At the DFT (r2SCAN) level, Mg4PdAg2 [R-3m] shows an atomic volume of 19.1 Å3/atom. According to Stillinger-Weber (force field), HgS [P3m1] has an atomic volume of 25.1 Å3/atom. Experiment gives HgS (F-43m) a volume of 25.05 Å³/atom (diffraction). At the DFT (r2SCAN) level, Cr2ZrTiN4 [C2/m] (parallel magnetic moments) shows an atomic volume of 9.9 Å3/atom. At the DFT (PBEsol) level, Ni3Co [P6_3/mmc] ((0001) plane strained biaxially by -2.4%) shows an atomic volume of 10.1 Å3/atom.